First-principles data

* ordered PbZr0.5Hf0.5O3 [P4/mmm]: GW (G0W0@PBE) calculated energy band gap 2.56 eV
* Cr3CdCa2O9 [P21/m]: r2SCAN net magnetic moment μ 0.40 μB/atom
* ordered TiSi0.75Ge0.25 [P2/m]: MACE-MPA-0 (machine-learned potential) (remark: doubtful) modulus of rigidity (Hill average) 42.84 GPa, VRH Young's modulus 115.0 GPa, isotropic Poisson ratio (VRH) 0.342, longitudinal wave velocity of the polycrystalline aggregate 6.062 km/s, vt (polycrystal) 2.973 km/s, Debye temperature ΘD from the average sound velocity 403.8 K
* ReNiPt4Ga2 [R-3m]: PBEsol cell volume per atom 14.4 Å3/atom
* MoO3, sheet, +2.25% biaxial strain in its plane: PBEsol ⟨dNN⟩ 1.765 Å, thickness excluding van der Waals radii 6.129 Å, shortest O–neighbor distance in the first coordination shell 1.673 Å, longest O bond length in the first coordination shell 1.961 Å
* TiSSe, two-dimensional (2D) nanosheet: PBE (remark: doubtful) work function 5.46 eV
* Fe3Mn [P4/mmm]: PBEsol (remark: doubtful) total energy with respect to the Cmmm structure 4.52 meV/atom
* ordered Ba0.5Sr0.5TiO3 [I4mm], +1% biaxial strain in the (100) plane: PBEsol calculated energy band gap 1.78 eV [expt.: Ba0.5Sr0.5TiO3 (alloy, Pm-3m): optical gap = 3.96 eV (film)]
* Sn2AuCu3Ag2 [Pm]: r2SCAN near-Fermi-level density of states (DOS, window half-width ≈ 0.2 eV) 0.249 states/eV per atom
* Al3Pd3Sc2 [P-4m2], +2.25% biaxial strain in the (001) plane: PBEsol cell volume per atom 16.4 Å3/atom
* Pb2GeSe3 [P-3m1]: PBEsol (remark: without LO-TO splitting) highest optical phonon frequency at Γ 165 cm^-1
* simple cubic Sb: LDA cell volume per atom 28.9 Å3/atom [expt.: volume = 31.55 Å³/atom (diffraction)]
* cubic MoC [Fm-3m], on the lattice of NbC: r2SCAN net magnetic moment μ 0.00 μB/atom
* ordered Cd0.5Hg0.5Se [P3m1], -2.4% uniaxial strain along [1-100]: optB88-vdW lowest zone-center optical phonon frequency (negative if imaginary) 21.75 cm^-1
* ZnSiCl6 [P-3]: PBEsol+D3(BJ) (remark: doubtful: it includes the strain energy of another functional's geometry) ΔEf -1.11 eV per atom
* ordered Cd0.75Zn0.25S0.75Se0.25 [R3m]: Stillinger-Weber (force field) (remark: without LO-TO splitting) highest optical phonon frequency at Γ 411 cm^-1
* ordered Hf0.5Ti0.5NbO4 [Cmm2], +1.5% biaxial strain in the (010) plane: PBEsol a 6.832 Å, length of lattice vector b 6.696 Å, lattice parameter c 6.218 Å, crystallographic density Dx 6.306 g/cm3, ⟨dNN⟩ 2.025 Å, shortest Nb–neighbor distance in the first coordination shell 2.003 Å
* GaSc5N6 [C2/m]: PET-MAD-S 1.6+D3(BJ) (machine-learned potential) (remark: without LO-TO splitting) highest optical phonon frequency at Γ 692 cm^-1
* ordered Sn0.1Si0.4Ge0.5 [Cm], +2.4% uniaxial strain along [001]: GFN1-xTB (tight binding) (remark: doubtful: the gap is so narrow that the bands may be inverted) average electron effective mass 0.34 mₑ
* Pt2Ni2GeSi3 [Pm], +1.6% biaxial strain in the (001) plane, other dimensions held: PBEsol ⟨dNN⟩ 2.365 Å, shortest Ni–neighbor distance in the first coordination shell 2.304 Å, longest Ni bond length in the first coordination shell 2.954 Å
* CdZn2S3 [R3], +2% biaxial strain in the (0001) plane, other dimensions held: PBE ⟨dNN⟩ 2.418 Å, shortest Zn–neighbor distance in the first coordination shell 2.368 Å, longest Zn bond length in the first coordination shell 2.457 Å
* willemite-II Si3N4 [I-43d]: PBEsol total energy with respect to the Fd-3m structure 5.77 meV/atom
* ReAsF [P-6m2], at 1.5 GPa: optB86b-vdW near-Fermi-level density of states (DOS, window half-width ≈ 0.2 eV) 0.688 states/eV per atom
* cubic VSrO3 [Pm-3m], spins ferromagnetic: PBEsol cell volume per atom 11.1 Å3/atom [expt.: VSrO3 (Pm-3m): volume = 11.33 Å³/atom (diffraction)]
* GaAgSeTe [P4/mmm]: PBE cell volume per atom 23.2 Å3/atom
* BiSb [R3m], +4.5% uniaxial strain along [0001]: PW91 (remark: without LO-TO splitting) highest optical phonon frequency at Γ 131 cm^-1
* MoTi3Si3Ge [Pm], +3% biaxial strain in the (001) plane: PBE near-Fermi-level density of states (DOS, window half-width ≈ 0.2 eV) 0.704 states/eV per atom, ΔE vs. the undeformed cell 19.37 meV/atom, avg. in-plane stress (+ = tension) 6.651 GPa
* NbTaTiC3 [P3m1], +2.25% biaxial strain in the (10-10) plane: r2SCAN near-Fermi-level density of states (DOS, window half-width ≈ 0.2 eV) 0.309 states/eV per atom
* Ba2Ag2CS [P-6m2]: PET-OMAD-S (machine-learned potential) (remark: without LO-TO splitting) highest optical phonon frequency at Γ 238 cm^-1
* ordered Zr1.5Hf1.5N4 [R-3m]: PBEsol cell volume per atom 13.2 Å3/atom
* Ge2SbScS5 [P3m1]: LDA cell volume per atom 20.0 Å3/atom
* Co2MoAl [Cmmm]: PET-OMat-S (machine-learned potential) (remark: without LO-TO splitting) highest optical phonon frequency at Γ 350 cm^-1